DFT results

Calculations on Sr3AlSb3 (Cmce) with an independent-particle absorption spectrum (r²SCAN+rVV10, shifted to G0W0's gap) (remark: 0.43 eV above the gap) yield an absorption onset (α = 1 μm⁻¹) of 1.78 eV.
With HSE06, we obtain for orthorhombic lanthanum palladium selenide La2PdSe3 (Pnma) a calculated minimum vertical gap between the valence and conduction bands of 0.77 eV.
Calculations on orthorhombic yttrium aluminum telluride YAlTe3 (Ama2) with r²SCAN+rVV10 yield a D_calc of 4.58 g/cm³, an energy above the convex hull of competing phases of 38 meV/atom and a cohesion energy of 4.19 eV per atom.
With r²SCAN+DMFT at 600 K with a fixed double counting, paramagnetic, with an assumed rate for phonons, we obtain for ZrCoSi (Pnma) (remark: with mostly assumed scattering) a dc resistivity ρ at T = 600 K (DMFT) of 111 micro-ohm cm and a Seebeck coefficient S at T = 600 K from dynamical mean-field theory of 6.8 μV/K.
Calculations on monoclinic sodium manganese chloride NaMn3Cl8 (C2/m) with r²SCAN+rVV10 yield a Λ at κ_cum/κL = 0.5 (r2SCAN phonon BTE, 300 K) of 16.1 nm and a four-phonon scattering fraction for heat-carrying modes at 300 K from the Boltzmann transport equation with r2SCAN of 10.7 %.
With Boltzmann equation in r²SCAN, we obtain for tetragonal magnesium mercury cadmium sulfide Mg2HgCdS4 (I-42m) a Wigner coherence term as a fraction of the total lattice thermal conductivity at 300 K (r2SCAN, Boltzmann transport) of 3.34 %, a max/min LTC anisotropy at 300 K (DFT-r2SCAN + BTE) of 2.24, a smallest principal value of the lattice thermal conductivity tensor at 300 K from the Boltzmann transport equation with r²SCAN of 2.16 W/(m K), a mean relative spectral width of the phonon modes at 300 K from Boltzmann transport theory at the r²SCAN level of 2.27 % and a lattice thermal conductivity (κxx + κyy + κzz)/3 at 300 K in r2SCAN of 3.95 W/(m K).
In experiments on Bi7Ta3O18 (P1), the volume is 14.47 Å³/atom (293 K, diffraction). Calculations on triclinic bismuth tantalum oxide Bi7Ta3O18 (P1) with r²SCAN+rVV10 yield an atomic volume of 14.3 Å³ per atom.
With r2SCAN, we obtain for orthorhombic hafnium nickel nitride Hf2NiN (Cmcm) a shear modulus G of 80 GPa and a tensile modulus of 213 GPa.